DFT results

Task: estimate the HSE result for rhombohedral GeSe.
Answer: theoretical Eg^dir 0.70 eV
When GeSe (Pnma) is measured, the smallest direct gap is 1.15 eV (single crystal, room-temperature absorption).

Q: What does HSE give for AgSO3F (P21)?
A: The theoretical Eg^dir is 4.88 eV.

Task: estimate the r²SCAN result for LiCoF4 (P21/c).
Answer: theoretical Eg^dir 1.38 eV

Q: What does HSEsol give for AgTaSe2 (P63/mmc)?
A: The theoretical Eg^dir is 0.75 eV, the ρ is 9.70 g/cm^3 and the energy relative to competing phases is 121 meV/atom.

Task: estimate the HSE result for PTeCl (P63mc).
Answer: theoretical Eg^dir 1.56 eV

Q: What does r²SCANh give for HgCdO2 (C2/m)?
A: The theoretical Eg^dir is 1.80 eV, the theoretical band gap with SOC is 1.82 eV, the ρ is 8.95 g/cm^3 and the energy relative to competing phases is -17 meV/atom.

Q: What does r²SCAN0 give for TlPF6 (R-3m)?
A: The theoretical Eg^dir is 8.56 eV, the ρ is 4.81 g/cm^3 and the energy relative to competing phases is -155 meV/atom.
Experimentally, TlPF6 (cubic, Fm-3m) has a density of 4.6 g/cm³.

Task: estimate the HSE result for Li2SeCl6 (P42/mnm).
Answer: theoretical Eg^dir 3.30 eV

Q: What does HSE give for Lu2O(SeO3)2 (P42/ncm)?
A: The theoretical Eg^dir is 4.62 eV, the ρ is 7.35 g/cm^3 and the energy relative to competing phases is 13 meV/atom.

Task: estimate the HSE result for TcP4 (Pbca).
Answer: theoretical Eg^dir 1.61 eV

Q: What does HSE give for orthorhombic perovskite ScCrO3?
A: The theoretical Eg^dir is 4.34 eV.

Q: What does HSE give for AgAuF6 (Ia-3)?
A: The theoretical Eg^dir is 1.98 eV and the theoretical band gap with SOC is 1.78 eV.

Task: estimate the HSE result for ThRhAs (F-43m).
Answer: theoretical Eg^dir 1.35 eV

Q: What does HSE give for CsCuHgS2 (Cmme)?
A: The theoretical Eg^dir is 2.98 eV.

Q: What does HSE give for CsYMo2O8 (P-3m1)?
A: The theoretical Eg^dir is 5.58 eV.

Task: estimate the HSE result for MgGe2F6 (P21/c).
Answer: theoretical Eg^dir 6.04 eV